DFT results

Compound	Space group	Case	Theory	Remark	Result	measured
MgCuIn$_4$S$_8$	F$\bar{4}$3m	-	PET-MAD-S 1.6 (machine-learned potential)	-	aggregate shear-wave velocity V$_S$ 2.345 km/s; Debye temperature derived from elastic moduli 281.2 K	-
wurtzite magnesium oxide	-	O$_{i}^{×}$, O-rich limit, 48-atom supercell	MACE-MPA-0 (machine-learned potential)	-	defect formation energy 1.04 eV	-
Ga$_2$SeS	P3m1	2D sheet, 1-layer slab	r²SCAN+D3(BJ)	doubtful	E$_{vac}$ − E$_{VBM}$ 6.35 eV	-
iron palladium	P$\bar{6}$m2	(11$\bar{2}$0) surface plane, thickness t = 8.2 Å	PBE	-	net spin moment 1.68 μB per atom	-
Pt3Au	Pm-3m	-	PBE	-	atomic volume 16.1 Å³/atom	-
InGaSe$_2$	P4/nbm	-	PET-OMat-S (machine-learned potential)	doubtful: the cell and its end members may not have kept one structure	energy relative to the composition-weighted average of InSe and GaSe in their I4/mcm forms 14.66 meV per atom	-
Ti$_2$HfCN$_2$	I4/mmm	-	PBE	-	atomic volume 10.7 Å³/atom	-
Al$_2$AsSb	R3m	(11$\bar{2}$0) surface plane, thickness t = 10.6 Å	HSE06	-	calculated VBM–CBM gap 1.15 eV	-
BaNbS$_3$	P6$_3$/mmc	Zr$_{Nb}$, 1-in-6 replacement	PBEsol	doubtful	average DOS within approximately ±0.4 eV of the Fermi level 0.217 states/eV per atom	-
iron selenide	-	(10$\bar{1}$0) thin film, thickness: approx. 10 Å	PBEsol	-	lattice parameter a 3.733 Å; unit-cell edge length b 4.908 Å; ⟨d$_{NN}$⟩ 2.444 Å; distance between the outermost atomic planes 8.620 Å	-
Mo3S5Se	Cm	-	PET-OMat-S+D3(BJ) (machine-learned potential)	-	atomic volume 17.8 Å³/atom	-
beta-HGaO2	Pmn21	-	PBE	-	orientationally averaged electronic relative permittivity ε$_r$,∞ 3.986; orientationally averaged refractive index in the long-wavelength limit 1.996	HGaO2 (orthorhombic, Pnma): refractive index = 1.84
Bi$_3$Sb$_3$Se$_4$Te$_5$	-	Se$_{Te}^{×}$ (site 5 of 5) in a sheet, pure-element reservoirs, 30-atom supercell	LDA	-	defect formation energy -0.23 eV	-
Ge2Bi2Te5	Cm	-	PBE	-	ΔE$_f$ -0.12 eV atom⁻¹	Ge2Bi2Te5 (P-3m1): formation enthalpy = -210 kJ/mol (powder, 298 K, EMF of concentration cells)
GaAlPAs	P3m1	-	HSE06	-	calculated maximum gap around the Fermi energy 1.931 eV; calculated energy of the lowest unoccupied state relative to the highest occupied state 1.931 eV	-
NbSSe	Pm	H$_{i}^{×}$, 36-site supercell	r²SCAN+D3(BJ)	-	maximum change in position of a host atom 0.131 Å	-
Bi2Sb2Se3Te3	-	neutral Se vacancy (next to 3 Bi and 3 Sb) in a sheet, 20-atom cell	HSE06@PBE	-	E$_{vac}$ − E$_{VBM}$ 5.36 eV	-
Nb$_2$W$_2$S$_5$Te$_3$	Cm	-	PBE+D3(BJ)	-	density ρ 7.426 g/cm3; ⟨d$_{NN}$⟩ 2.504 Å; lattice parameter a 26.39 Å; unit-cell edge length b 3.259 Å; unit-cell parameter c 5.776 Å; conventional unit-cell parameter β 99.14 deg	-
InSbSeTe2	Cm	neutral Te-on-Se antisite (3-fold site), 30-atom cell, from the pure elements	PBE+D3(BJ)	-	defect formation energy 0.17 eV	-
SnGeSe$_4$	P2/m	Sb$_{Se}$ (next to 2 Ge and 1 Sn), 1-in-16 replacement	LDA	-	substitution energy 0.56 eV	-
TiGeSi2N4O2	P1	-	PBEsol+U	doubtful: it includes the strain energy of another functional's geometry	energy relative to the composition-weighted average of GeSiN$_2$O and TiSiN$_2$O in their Cc forms 9.070 meV per atom	-
MgZnO$_2$	Pmn2$_1$	(100) surface plane, thickness t = 9.9 Å	PBE0@PBE	-	E$_{vac}$ − E$_{VBM}$ 7.64 eV	-
zinc-blende indium phosphide	-	V$_{In}^{×}$, P-rich limit, 32-atom supercell	PBE	-	defect formation energy 3.79 eV	-
Pb$_3$S$_2$Se	I4/mmm	(110) surface plane, thickness t = 6.0 Å	MACE-MPA-0 (machine-learned potential)	-	γ$_{surf}$ 0.10 J/m^2	-